Computed values

| Compound | Symmetry | System | Theory | Cell volume per atom [Å3/atom] | experiment |
|---|---|---|---|---|---|
| MnNiS₂ | R3m | - | DFT-r2SCAN | 18.6 | - |
| AlBO3 | Cc | - | DFT-r2SCAN | 10.1 | AlBO3 (R-3c): volume = 7.91 Å³/atom (diffraction) |
| IrPSe | P2₁3 | - | rev-vdW-DF2 | 16.6 | - |
| TaLiN₂ | P6₃/mmc | nonmagnetic calculation | DFT-r2SCAN | 10.3 | - |
| TiCuF₆ | P1̄ | - | DFT-PBE | 14.2 | - |
| CsC₂N₃ | P6̄2m | - | DFT-r2SCAN | 16.4 | - |
| Al₂Ni₃O₈ | C2/m | - | r2SCAN+U | 9.9 | - |
| Mn2FeRuO6 | R3 | - | r2SCAN+U | 10.7 | - |
| ArKTeF₇ | Cmcm | - | DFT-r2SCAN | 19.9 | - |
| Mo₂Ta₂BP | P6̄ | - | DFT-r2SCAN | 13.8 | - |
| Fe₂BiKO₅ | C2/c | - | r2SCAN+U | 15.0 | - |
| AlOF | P3̄ | nonmagnetic calculation | r2SCAN+rVV10 | 9.7 | - |